Calculations on C1 Si1 Ti2 (Pmmn) (at 3 GPa) with DFT (PBE) yield a cell volume per atom of 13.1 Å3/atom.
With rVV10, we obtain for Pt1 Se4 W1 (P2/m) (at 0.5 GPa) a cell volume per atom of 22.3 Å3/atom.
With PET-OMat-S (machine-learned potential), we obtain for Ga3 Mn5 (P63/mcm) a cell volume per atom of 14.0 Å3/atom.
Calculations on rutile ruthenia (at 9 GPa) with DFT (LDA) yield a cell volume per atom of 9.8 Å3/atom. When RuO2 (P42/mnm) at ambient pressure is measured, the volume is 10.45 Å³/atom (diffraction).